Calculations on GaTaCGe (P3m1, No. 156) (-1% biaxial strain in the (0001) plane) with SevenNet-0 (machine-learned potential) (remark: doubtful: it relaxed to a cell whose proportions differ from the given one's by over 8%) yield a total energy per atom referenced to zero strain of 1.117 meV atom⁻¹ and an average in-plane normal stress (+ tensile, − compressive) of -1.040 GPa.
Calculations on elpasolite Cs2LiLaCl6 (Fm-3m, No. 225) (at 4 GPa) with PBEsol+D3(BJ) yield a mean atomic volume of 25.3 Å³/atom.
Calculations on TaAl5 (R-3c, No. 167) (+2.25% uniaxial strain along [0001]) with DFT-PBEsol (remark: doubtful) yield a total energy per atom referenced to zero strain of 5.955 meV atom⁻¹.
Calculations on NaYGe2O6 (P4/mmm) (at 16 GPa) with DFT-PBEsol (remark: doubtful) yield a hole eff. mass (directional harmonic avg.) of 1.840 m_0.
Calculations on MoW2NbC4 (Pmm2) (at 5 GPa) with DFT-r2SCAN yield a lattice parameter a of 2.924 angstrom, a b-axis lattice constant of 5.673 angstrom, a c of 5.092 angstrom, a density of 11.89 g/cm³ and an average nearest-neighbour interatomic distance of 2.181 angstrom.
With rVV10, we obtain for cinnabar (HgS) (P3221) a mean atomic volume of 25.1 Å³/atom. As measured, it has a volume of 23.55 Å³/atom (diffraction).
With DFT-PBEsol, we obtain for BaCaHfSnO6 (F-43m, No. 216) a mean atomic volume of 13.7 Å³/atom.
Calculations on ordered Ge0.2Si0.8 (R-3m, No. 166) (-1.5% biaxial strain in the (0001) plane) with GFN1-xTB (tight binding) yield a total energy per atom referenced to zero strain of 5.652 meV atom⁻¹ and an average in-plane normal stress (+ tensile, − compressive) of -2.751 GPa.
With MACE-MPA-0 (machine-learned potential), we obtain for ZrSi3O8 (C2, No. 5) a mean atomic volume of 18.2 Å³/atom.
Calculations on YInAlN3 (C2/m, No. 12) with PET-OMat-S+D3(BJ) (machine-learned potential) yield an E_form of -0.94 eV/atom.
With DFT-r2SCAN, we obtain for ZrTiNb2N4 (R3m, No. 160) (-2% biaxial strain in the (0001) plane) a strain perpendicular to the (0001) plane of 2.004 %.
With PET-OMat-S (machine-learned potential), we obtain for Hf6O (P-31c, No. 163) (-1% biaxial strain in the (0001) plane) a total energy per atom referenced to zero strain of 3.006 meV atom⁻¹ and an average in-plane normal stress (+ tensile, − compressive) of -2.495 GPa.
Calculations on Sc3Ga2N5 (C2/m) (on the lattice of Sc3Al2N5) with DFT-PBE yield a static k value of 66.7.
Calculations on Zn2AsBr (R3m, No. 160) with DFT-r2SCAN yield a mean atomic volume of 25.6 Å³/atom.
With HSE03, we obtain for Ga4PAs3 (R3m) a calculated lowest direct bandgap of 1.132 eV. Experimentally, Ga4PAs3 (alloy, F-43m) has a band gap of 1.72 eV (film, photoluminescence).
Calculations on Ge2SnTiO6 (Pmm2, No. 25) with SevenNet-l3i5 (machine-learned potential) yield a mean atomic volume of 14.2 Å³/atom.
With PBE0, we obtain for CdHgSTe (P3m1, No. 156) (+1% uniaxial strain along [0001]) a calculated lowest direct bandgap of 0.535 eV.
With DFT-PBE, we obtain for Ga2AlAs2Sb (P3m1, No. 156) an E_form of -0.31 eV/atom.
Calculations on pyrochlore In2Si2O7 (at 6 GPa) with DFT-PBEsol yield an electron effective mass m* of 0.29 m_0.
Calculations on ordered Ta0.5Nb0.5N (C2, No. 5) (-1.2% uniaxial strain along [100]) with revTPSS (remark: doubtful) yield an electron effective mass m* of 0.47 m_0.
With DFT-r2SCAN, we obtain for SnWO5 (Pm, No. 6) (-0.8% biaxial strain in the (001) plane) a total energy per atom referenced to zero strain of 1.467 meV atom⁻¹ and an average in-plane normal stress (+ tensile, − compressive) of -2.229 GPa.
With MACE-MPA-0 (machine-learned potential), we obtain for TaRu3O8 (Cmmm, No. 65) a compression modulus of 211 GPa.
Calculations on α-GaPO4 (P3121, No. 152) (-2% biaxial strain in the (0001) plane) with HSE06@PBE yield a calculated lowest direct bandgap of 6.495 eV. In experiments on unstrained GaPO4 (P3121), the band gap is 7.1 eV.
Calculations on KSn2PCl6 (P4/mmm, No. 123) with PET-OMAD-S (machine-learned potential) yield a C44 of 2.19 GPa.